DFT results

## Mg3ZnO4 (P4/mmm)
PBE0+D3(BJ)-ATM results
theoretical direct band gap: 6.057 eV

## Ta2O5 (Cmmm), -1% uniaxial strain along [010]
PBE0+D3(BJ) results
theoretical direct band gap: 4.863 eV
measured: unstrained Ta2O5 (Amm2): band gap = 4.0 eV (powder, diffuse reflectance)

## ordered CdS$_{0.6}$Te$_{0.4}$ (I-4m2, No. 119)
PBEsol+D3(BJ) results
theoretical direct band gap: 0.649 eV

## MoS$_{2}$, two-dimensional (2D) nanosheet
WC results
theoretical direct band gap: 1.788 eV

## tetragonal CaO$_{2}$ (I4/mmm, No. 139)
GW (G₀W₀@PBE) results
theoretical direct band gap: 5.632 eV

## AlB$_{5}$As$_{6}$ (Pm, No. 6), +2% biaxial strain in the (100) plane
GFN1-xTB (tight binding) results
theoretical direct band gap: 0.368 eV

## Sc$_{3}$GaAlN$_{5}$ (I4mm, No. 107), +1.5% biaxial strain in the (001) plane
GGA-PBEsol results
theoretical direct band gap: 0.263 eV

## HfSiO$_{4}$ (Fmmm, No. 69)
LAK results
theoretical direct band gap: 4.467 eV

## cubic double perovskite Sr2CdWO6 (Fm-3m), under 2 GPa
GGA-PBE results
theoretical direct band gap: 3.112 eV

## ordered Mg$_{0.625}$Cd$_{0.375}$S (P222, No. 16), +1% uniaxial strain along [100]
HSE06@PBE results
theoretical direct band gap: 3.394 eV

## ordered Hg$_{0.5}$Zn$_{0.5}$Te (R3m, No. 160), +1.5% shear strain between [1-100] and [0001]
LAK results
theoretical direct band gap: 0.311 eV

## ScCu$_{3}$In$_{2}$O$_{6}$ (C2/m, No. 12), +2.4% biaxial strain in the (001) plane
GGA-PBEsol results
theoretical direct band gap: 1.163 eV

## SiO$_{2}$ (Ima2, No. 46), +0.75% uniaxial strain along [100]
HSE06@PBE results
theoretical direct band gap: 7.695 eV
measured: unstrained SiO2 (P42/mnm): optical gap = 8.75 eV (single crystal, 290 K, optical absorption threshold)

## zinc-blende MgSe (F-43m, No. 216)
GGA-PBE results
theoretical direct band gap: 2.548 eV
measured: band gap = 4.05 eV (zinc blende, 300 K)

## SnTiO$_{2}$Se (Pmm2, No. 25)
revPBE results
remark: doubtful: it relaxed to a cell whose proportions differ from the given one's by over 8%
theoretical direct band gap: 1.261 eV

## NaH2As3O9 (P-1)
GGA-PBE results
theoretical direct band gap: 3.137 eV